DFT results

r2SCAN predicts that NaLi$_2$LaBi$_2$ (space group P$\bar{3}$m1) has a mean electron effective mass of 0.43 electron masses.
SevenNet-l3i5 (machine-learned potential) predicts that L12 NbIr$_3$ (+1.5% biaxial strain in the (001) plane) has a lowest optical phonon at the zone centre (negative if imaginary) of 83.55 cm⁻¹.
r2SCAN+D3(BJ) gives 2H-germanium (started as lonsdaleite) a volume of 22.6 Å³ per atom. Measurements on Ge (Fd-3m) find a volume of 22.64 Å³/atom (298 K, diffraction).
AM05 gives antiperovskite Sr$_3$PbO (space group Pm$\bar{3}$m) (+2% biaxial strain in the (110) plane, other dimensions held) an energy relative to the unstrained cell of 7.470 meV/atom and a mean in-plane stress, positive in tension of 2.114 GPa.
BEEF-vdW gives TaNbVSi$_6$ (space group P2) a density of states within about 0.2 eV of the Fermi level of 0.429 states/eV per atom.
PBEsol gives W$_3$GeSi$_2$ (space group P4/mmm) (remark: without LO-TO splitting) a highest zone-center phonon frequency of 284 cm⁻¹.
HSE06 predicts that B19 VPt (space group Pmma) (-0.8% uniaxial strain along [010]) has a volume of 13.8 Å³ per atom. Experiment gives unstrained VPt (P4/mmm) a volume of 14.08 Å³/atom (diffraction).
r2SCAN+D3(BJ)-ATM gives RbLuRuH6 (space group F-43m) a formation energy of -0.36 eV per atom.
OFR2 predicts that CaLa$_2$Ni$_2$ (space group P2/m) has a density of states within about 0.4 eV of the Fermi level of 0.858 states/eV per atom.
PBEsol predicts that Mg$_2$RuAl (space group P6$_3$/mmc) has a formation energy of -0.17 eV per atom.
HSE06 predicts that calcium wolframate (space group P2/c) has a calculated smallest direct gap of 5.303 eV.
HSE06 gives HfTiSi (space group P4/nmm) (+1.6% uniaxial strain along [110]) a lowest optical phonon at the zone centre (negative if imaginary) of 106.1 cm⁻¹.
HSE06 gives In$_2$Al$_2$PSb$_3$ (space group Pmm2) a volume of 29.5 Å³ per atom.
r2SCAN predicts that Zn$_6$S$_2$TeSe$_3$ (space group P1) has a volume of 22.5 Å³ per atom.
r2SCAN gives MoNi$_4$ (space group I4/m) (-3% biaxial strain in the (001) plane) a lattice constant a of 5.501 Å, a lattice constant c of 3.656 Å, a density of 9.928 g/cm³, a mean distance to the nearest neighbour of 2.444 Å, a shortest distance from Mo to its first shell of neighbours of 2.465 Å and a longest distance from Mo to its first shell of neighbours of 2.526 Å. As measured, unstrained MoNi4 (D1a, I4/m) has a = 5.73, c = 3.57 Å.
PBEsol gives BaAl2SiSe6 (space group P1) (remark: without LO-TO splitting) a highest zone-center phonon frequency of 432 cm⁻¹.
r2SCAN predicts that lanthanum carbide (space group Fmmm) has a volume of 17.1 Å³ per atom. Experiment gives LaC2 (I4/mmm) a volume of 16.95 Å³/atom (diffraction).
LDA predicts that V$_3$Zn$_6$Al$_2$Ga (space group C2/m) (-2.25% biaxial strain in the (001) plane) has a volume of 12.7 Å³ per atom.
PBEsol predicts that RhAsSe (space group P2$_1$3) (+1.5% biaxial strain in the (111) plane) has an energy relative to the unstrained cell of 6.242 meV/atom and a mean in-plane stress, positive in tension of 3.763 GPa.
PBEsol gives MgHfZnGa (space group Pmmm) (+2.25% biaxial strain in the (010) plane) a volume of 17.6 Å³ per atom.
r2SCAN gives Cu$_2$NiSiO$_4$ (space group P2/m) (-0.8% uniaxial strain along [001]) (remark: without LO-TO splitting) a highest zone-center phonon frequency of 804 cm⁻¹.
HSE06 gives Co$_5$Ni (space group P4/mmm) (on the lattice of Rh5Ni) (remark: doubtful: the run may have ended in a false, metastable or unconverged electronic or spin state) a net magnetic moment of 1.79 μB per atom.
r2SCAN predicts that ScHfP$_2$ (space group R$\bar{3}$m) has a resistivity from phonons at 300 K (in the basal plane) of 16.86 μΩ cm, a resistivity from phonons at 300 K (along c) of 17.88 μΩ cm, an electron-phonon coupling constant λ of 0.382 and an electrons' mean free path at 300 K of 7.757 nm.
PBEsol gives NaBaAgSnS$_4$ (space group I$\bar{4}$) (at 1 GPa) (remark: without LO-TO splitting) a highest zone-center phonon frequency of 348 cm⁻¹.